First-principles data

When Ta2C (P-3m1) is measured, a = 3.103, c = 4.938 Å (β, hexagonal).
Q: What does OFR2 give for α-Ta2C?
A: The a-axis lattice constant is 3.102 Å and the unit-cell parameter c is 4.927 Å.

In the lab, Sr5Nb4O15 (P-3c1) shows a = 5.655 Å (powder X-ray diffraction).
Q: What does r2SCAN+rVV10 give for Sr5Nb4O15 (space group P-3c1, trigonal)?
A: The a-axis lattice constant is 5.656 Å and the unit-cell parameter c is 22.822 Å.